{"formula": "Cs2NaMoBr6", "sg": "Fm-3m, no. 225", "xc": "r2SCAN+rVV10", "V/N [Å³/atom]": 32.4}
{"formula": "Ba3CrO5", "sg": "I4/mcm, no. 140", "xc": "r2SCAN", "V/N [Å³/atom]": 17.3}
{"formula": "LaNiBN", "sg": "P4/nmm, no. 129", "experimental value": "volume = 13.29 Å³/atom (diffraction)", "xc": "PBE", "V/N [Å³/atom]": 13.1}
{"formula": "Mn2Be3Ga", "sg": "R-3m, no. 166", "xc": "LDA", "V/N [Å³/atom]": 9.3}
{"formula": "Cs2Te2", "sg": "Pbam, no. 55", "xc": "r2SCAN+rVV10", "V/N [Å³/atom]": 43.8}
{"formula": "CuCrF6", "sg": "P2_1/c, no. 14", "xc": "r2SCAN+U", "V/N [Å³/atom]": 11.2}
{"formula": "ReGeAs", "sg": "C2/m, no. 12", "xc": "r2SCAN", "V/N [Å³/atom]": 16.2}
{"formula": "GeO2", "sg": "I4_1/amd, no. 141", "experimental value": "GeO2 (P42/mnm): volume = 9.26 Å³/atom (diffraction)", "xc": "HSE06", "V/N [Å³/atom]": 10.3}
{"formula": "BaTh2Se5", "sg": "Pmc2_1, no. 26", "xc": "r2SCAN+rVV10", "V/N [Å³/atom]": 28.7}
{"formula": "PN2H", "sg": "P1, no. 1", "xc": "r2SCAN", "V/N [Å³/atom]": 14.0}
{"formula": "K2TeSe3", "sg": "P-3, no. 147", "xc": "r2SCAN+rVV10", "V/N [Å³/atom]": 33.6}
{"formula": "Ac2CoCrO6", "sg": "R-3, no. 148", "xc": "r2SCAN+U", "V/N [Å³/atom]": 12.0}
{"formula": "SrFe2O4", "sg": "Cm, no. 8", "experimental value": "SrFe2O4 (P21/c): volume = 14.32 Å³/atom (diffraction)", "xc": "r2SCAN", "V/N [Å³/atom]": 14.4}
{"formula": "BaNiTiSeS2", "sg": "Cmcm, no. 63", "xc": "r2SCAN", "V/N [Å³/atom]": 20.7}
{"formula": "(C6H8O2)(Cl2)", "sg": "P-1, no. 2", "xc": "r2SCAN+D4", "V/N [Å³/atom]": 11.2}
{"formula": "Bi4BrCl3", "sg": "Cm, no. 8", "xc": "r2SCAN+rVV10", "V/N [Å³/atom]": 32.0}